DFT results

Calculations on ZrPO4 (Cm) with HSE06 yield a calculated energy band gap of 4.74 eV.
Calculations on K2CeYSe4 (P2/m) with HSE06 yield a calculated energy band gap of 2.81 eV.
Calculations on C3H12Li2N6O7S (C2/c) with HSE06 yield a calculated energy band gap of 7.10 eV.
Calculations on Zr2Ru5Si2Sb (P4/mbm) with r2SCAN yield a calculated energy band gap of 0.00 eV.
Calculations on CaSb3O4Br3 (I4mm) with HSE06 yield a calculated energy band gap of 1.69 eV.
Calculations on SnSbF5 (Cc) with HSE06 yield a calculated energy band gap of 4.74 eV.
Calculations on PaZrSe4 (C2/m) with HSE06 yield a calculated energy band gap of 0.79 eV.
Calculations on Sr2SiSe2S2 (P2_1/m) with HSE06 yield a calculated energy band gap of 3.23 eV.
Calculations on Rb2Li2ZrO4 (C2/m) with HSE06 yield a calculated energy band gap of 5.10 eV.
With r2SCAN, we obtain for V12P7 (P-6) a calculated energy band gap of 0.00 eV.
Calculations on CsH3P2O6 (P-1) with HSE06 yield a calculated energy band gap of 7.28 eV.
Calculations on KPF6 (R-3) with HSE06 yield a calculated energy band gap of 10.07 eV.
With HSE06, we obtain for MnSnVCl6 (P-31c) a calculated energy band gap of 3.26 eV.
Calculations on C14H9ClN2O2 (P2_1) with HSE06 yield a calculated energy band gap of 3.82 eV.
Calculations on La10Bi3Te3 (P-62m) with r2SCAN+rVV10 yield a calculated energy band gap of 0.00 eV.
Calculations on Cu2Te2Se5 (C2/m) with HSE06 yield a calculated energy band gap of 0.00 eV.
Calculations on Ag3SeF (P21/c) with r2SCAN yield a calculated energy band gap of 0.21 eV.
Calculations on K2Cu2IrO6 (R-3m) with r2SCAN+U yield a calculated energy band gap of 0.00 eV.
With HSE06, we obtain for KAsOF4 (P2_1/c) a calculated energy band gap of 6.40 eV.
With r2SCAN, we obtain for BaCaMg2Pd (P4/mmm) a calculated energy band gap of 0.00 eV.
With r2SCAN, we obtain for La2YScO6 (P2_1/c) a calculated energy band gap of 4.71 eV.
With r2SCAN+rVV10, we obtain for ordered LiInTe0.5S1.5 (C2) a calculated energy band gap of 2.24 eV.
With HSE06, we obtain for Rh17S15 (Pm-3m) a calculated energy band gap of 0.00 eV. As measured, Rh17S15 (Pm-3m) has a band gap of 0 eV (a metal, no gap).
With HSE06, we obtain for InAsS3 (Pnma) a calculated energy band gap of 1.66 eV.
With r2SCAN, we obtain for Eu3NpO7 (P-1) a calculated energy band gap of 0.00 eV.
Calculations on In2Te3 (C2/m) with HSE06 yield a calculated energy band gap of 1.27 eV. Experiment gives In2Te3 (F-43m) a band gap of 1.2 eV.
With HSE06, we obtain for Pd4Cu3As (I4/mmm) a calculated energy band gap of 0.00 eV.
Calculations on Na2LiScBr6 (R3) with HSE06 yield a calculated energy band gap of 4.57 eV.
Calculations on ordered CuSe1.5S0.5 (Pm) with HSE06 yield a calculated energy band gap of 0.00 eV.
Calculations on Na2InPuTe4 (P2/m) with HSE06 yield a calculated energy band gap of 0.00 eV.
With HSE06, we obtain for Sm5DyN6 (C2/m) (remark: 4f levels left out) a calculated energy band gap of 0.68 eV.
With HSE06, we obtain for C14H11CrNO2 (P-1) a calculated energy band gap of 2.77 eV.